Computed values

Hf₄AlC₂As in P6̄m2, at the lattice parameters of Hf₄SnC₂As
functional: rSCAN
near-Fermi-level density of states (DOS, window half-width ≈ 0.2 eV): 0.392 states/eV per atom

AgSbF₆ in R3̄
functional: r2SCAN
remark: doubtful: it relaxed to a cell whose proportions differ from the given one's by over 8%
lowest zone-center optical phonon frequency (negative if imaginary): 75.77 cm^-1
average electronic part of the relative permittivity: 2.257
isotropically averaged refractive index n(λ → ∞): 1.502

LaLuNb2O8 in Cm, +1% biaxial strain in the (001) plane
functional: PBEsol
lowest zone-center optical phonon frequency (negative if imaginary): -36.80 cm^-1
average electronic part of the relative permittivity: 5.345
isotropically averaged refractive index n(λ → ∞): 2.312

InAl₂N₃ in Imm2, +2.4% biaxial strain parallel to (001)
functional: revPBE0
calculated minimum direct band gap: 3.683 eV

Zn₆S₅Te in Cm, ε_[010] = +1%, uniaxial
functional: Stillinger-Weber (force field)
lowest zone-center optical phonon frequency (negative if imaginary): 72.22 cm^-1

ZrSn₂O₆ in P3̄1m
functional: PBEsol
low-frequency dielectric constant: 19.3

Al₂GaP₃ in R3
functional: PBEsol
volume: 20.4 Å^3/atom

In₃GaAlN₅ in R3m, +3% biaxial strain parallel to (101̄0)
functional: GFN1-xTB (tight binding)
lowest zone-center optical phonon frequency (negative if imaginary): 46.12 cm^-1

BaMg₂Cu₂ in I4/mmm
functional: PBEsol
remark: without LO-TO splitting
highest phonon wavenumber at q = 0 (without LO–TO splitting): 249 cm^-1

InAlN₂ in P3m1, uniaxial ε_[11̄00] = +1.6%, ε_⊥ = 0
functional: r2SCAN
average distance from each atom to its closest neighbor: 1.958 Å
smallest first-neighbour distance of aluminum: 1.865 Å
d_max from Al to its first coordination shell: 2.011 Å

BaScAgS₂Se in Cmcm
functional: r2SCAN
unit-cell edge length a: 4.048 Å
b: 13.87 Å
cell parameter along the c axis: 10.27 Å
D_calc: 4.991 g/cm³
average distance from each atom to its closest neighbor: 2.642 Å
mean nearest-neighbour (NN) distance of selenium for a coordination number of 4: 2.691 Å

Al₅P₄As in Imm2
functional: PET-MAD-S 1.6 (machine-learned potential)
Debye temperature from elastic wave velocities: 500.6 K

Ti2InGa in P4/mmm
functional: r2SCAN
D_calc: 6.766 g/cm³
average distance from each atom to its closest neighbor: 2.795 Å
unit-cell edge length a: 2.897 Å
cell parameter along the c axis: 8.194 Å
average Ga-site bond length (12 nearest neighbors): 2.806 Å

LuBS₃ in C2/m
functional: TASK
electron band mass: 0.73 m0

ZnP₂ in P6₃/mmc
functional: PBEsol
lowest zone-center optical phonon frequency (negative if imaginary): 69.98 cm^-1

lithium niobite (LiNbO₂), ε_[112̄0] = +3%, uniaxial
functional: PET-MAD-S 1.6+D3(BJ) (machine-learned potential)
volume: 9.6 Å^3/atom
experiment: unstrained LiNbO2 (P63/mmc): volume = 9.66 Å³/atom (diffraction)